First-principles data

Pb$_2$HfSrO$_6$ (P4mm, #99) was studied in PBEsol (remark: doubtful), where its m$_h$* (harmonic average over directions) equals 1.873 mₑ. Within MEAM (force field), CoMn (P3m1) (-1.2% biaxial strain in the (10-10) plane) is found to have a volume of 11.5 Å³ per atom. Within r2SCAN, Au$_9$CrSc$_2$ (P4/mmm, #123) is found to have a near-Fermi-level density of states (DOS, window half-width ≈ 0.4 eV) of 0.562 states/eV per atom, a spin polarisation near the Fermi level of 3.24 % and a maximum spin magnetic moment on a single atom of 4.055 Bohr magnetons. Within r2SCAN, CuZnRu$_2$Sc$_8$ (I4/mmm, #139) is found to have a near-Fermi-level density of states (DOS, window half-width ≈ 0.4 eV) of 0.926 states/eV per atom. Within PBEsol, Co3Pt (P-6m2) is found to have a volume of 11.9 Å³ per atom. Cd2Al3GaTe8 (C2) was studied in LDA, where its calculated min. direct gap equals 1.447 eV. CoV$_7$ (Im$\bar{3}$m, #229) was studied in PET-OMat-S (machine-learned potential), where its lowest optical phonon frequency at Γ (imaginary shown as negative) equals 122.4 cm⁻¹. Within PBEsol, CoMoV$_3$Ti$_3$ (Fmmm, #69) is found to have a near-Fermi-level density of states (DOS, window half-width ≈ 0.4 eV) of 1.231 states/eV per atom, a maximum zone-centre phonon frequency ω$_{max}$ of the modelled cell of 339.2 cm⁻¹ and a relative energy E$_{rel}$ (reference: R$\bar{3}$ ordering) of 10.77 meV per atom. Within EAM (force field), Pd$_2$Co$_3$Fe$_3$ (Fmmm, #69) (remark: without LO-TO splitting) is found to have a highest-frequency Γ mode without LO–TO splitting of 270 cm⁻¹. Pd$_8$Mn (I4/mmm, #139) was studied in r2SCAN, where its elastic tensor component C$_{33}$ equals 219.2 GPa, its elastic tensor component C$_{44}$ equals 92.11 GPa, its ν$_{VRH}$ equals 0.339, its v$_L$ (polycrystal) equals 4.794 km s⁻¹, its shear sound speed (polycrystalline) equals 2.365 km s⁻¹ and its Debye temperature derived from elastic moduli equals 321.2 K. Within r2SCAN, Ni$_2$Pd$_3$CoFe$_2$ (R3m, #160) is found to have a net magnetic moment μ of 1.29 μ_B/atom. Within rev-vdW-DF2, TiWS$_2$Se$_2$ (P3m1, #156) is found to have a heat of formation of -0.89 eV per atom. Within r2SCAN+D3(BJ), tetraphosphorus triselenide (R$\bar{3}$m, #166) is found to have a ρ of 4.327 g/cm^3, a nearest-neighbor distance averaged over all atoms of 2.464 Å, a unit cell dimension a of 3.535 Å, a lattice parameter c of 76.77 Å and an average distance from the P site to its first coordination shell of 2.485 Å. WMnCaO$_6$ (P312, #149) was studied in MACE-MPA-0 (machine-learned potential) (remark: without LO-TO splitting), where its highest-frequency Γ mode without LO–TO splitting equals 726 cm⁻¹. Within r2SCAN, Cu$_4$Zr$_6$ScY (I4mm, #107) is found to have a unit cell dimension a of 4.576 Å, a lattice parameter c of 22.79 Å, a ρ of 6.511 g/cm^3 and a nearest-neighbor distance averaged over all atoms of 2.855 Å. Within rev-vdW-DF2, WMo$_3$S$_{12}$ (Cm, #8) is found to have a calculated min. direct gap of 0.550 eV. Within PBEsol, FeS₃U (No. 63) (+0.8% [001] uniaxial strain) is found to have a volume of 15.9 Å³ per atom. As$_2$SO$_2$ (C2, #5) (biaxially strained by +1.5% in the (001) plane) was studied in r2SCAN+D3(BJ), where its electron effective mass equals 0.80 mₑ. Within PBEsol, Ni$_3$VSe$_4$ (P$\bar{4}$2m, #111) is found to have a volume of 18.3 Å³ per atom. Within r2SCAN+D3(BJ), AgP$_2$VS$_6$ (P2/c, #13) is found to have a calculated energy band gap of 0.00 eV. Within PBEsol, Nb$_3$C$_4$ (Immm, #71) (keeping the Nb$_3$B$_4$ lattice) is found to have a near-Fermi-level density of states (DOS, window half-width ≈ 0.2 eV) of 0.409 states/eV per atom, a modulus of rigidity (Hill average) of 117.1 GPa, an E$_{VRH}$ of 307.4 GPa, a ν$_{VRH}$ of 0.313, a v$_L$ (polycrystal) of 7.552 km s⁻¹ and a shear sound speed (polycrystalline) of 3.943 km s⁻¹. In5N3As2 (R3m) was studied in MACE-MPA-0 (machine-learned potential), where its modulus of rigidity (Hill average) equals 25.63 GPa, its E$_{VRH}$ equals 69.00 GPa, its elastic tensor component C$_{11}$ equals 111.2 GPa, its elastic tensor component C$_{12}$ equals 50.72 GPa, its elastic tensor component C$_{13}$ equals 53.18 GPa and its elastic tensor component C$_{33}$ equals 141.1 GPa. Within HSE06, ZrCr$_4$Se$_8$ (P$\bar{3}$m1, #164) ((0001) plane strained biaxially by +2.25%, remaining dimensions unchanged) is found to have a net magnetic moment μ of 0.92 μ_B/atom. Al$_3$Cr (I4/mmm, #139) was studied in LDA (remark: not the ground state), where its net magnetic moment μ equals 0.43 μ_B/atom. HgB$_2$C$_8$N$_8$ (P$\bar{3}$m1, #164) (under 1.5 GPa pressure) was studied in PET-MAD-S 1.6+D3(BJ) (machine-learned potential), where its volume equals 15.5 Å³ per atom. Rb2PbBr4 (C2/m) was studied in r2SCAN (remark: doubtful: it relaxed to a cell whose proportions differ from the given one's by over 8%), where its calculated min. direct gap equals 3.402 eV. Within GFN1-xTB (tight binding), Ga$_4$InAs$_5$ (Cm, #8) is found to have a lowest optical phonon frequency at Γ (imaginary shown as negative) of 37.13 cm⁻¹. Within PBEsol, Ca2Ni2GaSn3 (Cm) (at 0.5 GPa) is found to have a volume of 19.9 Å³ per atom. Within r2SCAN, chromium monosilicide (P2$_1$3, #198) (uniaxial strain ε = -1.5% along [110]) is found to have a volume of 11.7 Å³ per atom. As measured, unstrained CrSi (P213) has a volume of 12.33 Å³/atom (diffraction). AlPtNiTi (F$\bar{4}$3m, #216) was studied in rev-vdW-DF2, where its near-Fermi-level density of states (DOS, window half-width ≈ 0.2 eV) equals 0.852 states/eV per atom and its average Fermi velocity equals 2.854 10⁵ m/s. Within M08-HX, Al$_2$In$_4$Sb$_3$As$_3$ (P$\bar{4}$m2, #115) ((001) plane strained biaxially by +2.4%, remaining dimensions unchanged) is found to have a calculated min. direct gap of 2.426 eV and a median optical transition energy E$_{med}$ of 6.115 eV. GeSb$_2$S$_4$ (R3m, #160) was studied in rev-vdW-DF2, where its unit cell dimension a equals 3.864 Å, its lattice parameter c equals 37.72 Å, its ρ equals 4.539 g/cm^3, its nearest-neighbor distance averaged over all atoms equals 2.661 Å, its shortest S–neighbor distance in the first coordination shell equals 2.527 Å and its d$_{max}$ from S to its first coordination shell equals 2.915 Å.